Simulation summary

[PET-OMat-S (machine-learned potential)] CoGaS (space group Pmn21, no. 31), in the IrGaS lattice: lowest optical phonon at the zone centre (negative if imaginary) = 69.55 cm⁻¹
[MGGAC] Co3Si (space group Pm-3m, no. 221), -0.75% (111) biaxial strain: magnetic moment = 1.2 μB/atom
[r2SCAN] Ta5C2Ge2Sn (space group R3m, no. 160): density of states within about 0.2 eV of the Fermi level = 0.629 states/eV per atom
[r2SCAN] GeO2 (space group C2, no. 5): static dielectric constant = 5 [lab value: GeO2 (P42/mnm): static permittivity 14.5 (single crystal, in the basal plane, infrared reflectance)]
[r2SCAN] CsKYInCl6 (space group R3, no. 146): formation energy = -2.2 eV/atom
[G0W0+BSE] CaMnF6 (space group R-3m, no. 166), in the SrMnF6 lattice: binding energy of the lowest direct exciton = 4.655 eV, energy of the lowest bright exciton = 6.054 eV, refractive index at 589 nm with excitons = 1.560
[r²SCAN+D3(BJ)] CaSe2 (space group Cmcm, no. 63): volume = 26 Å³/atom
[LDA] HfGeSi2O8 (space group Immm, no. 71): calculated smallest direct gap = 2.541 eV
[r2SCAN] Na3InI2Cl4 (space group P-1): formation energy = -1.6 eV/atom
[vdW-DF3-opt1] SiAsS (space group P-1, no. 2): electron effective mass = 0.44 m_e
[DD-PBE0] Rb2LiIrBr6 (space group P-3m1, no. 164): calculated band gap = 4.3 eV
[PBEsol] Ti2Ni3 (space group C2/m, no. 12) (remark: without LO-TO splitting): highest zone-center phonon = 299 cm-1
[MACE-MPA-0 (machine-learned potential)] Pb4O2SBr2 (space group C2/m): lowest optical phonon at the zone centre (negative if imaginary) = 41.60 cm⁻¹
[r2SCAN] HfZrAl (space group Pm, no. 6): calculated band gap = 0.0 eV
[r2SCAN] Y2C3N6 (space group C2/m, no. 12), +1.2% (001) biaxial strain: calculated band gap = 2.8 eV
[LDA] Fe2Co3Ge (space group P-3m1, no. 164), under uniaxial strain of -3% in the [0001] direction, other dimensions fixed: magnetic moment = 1.7 μB/atom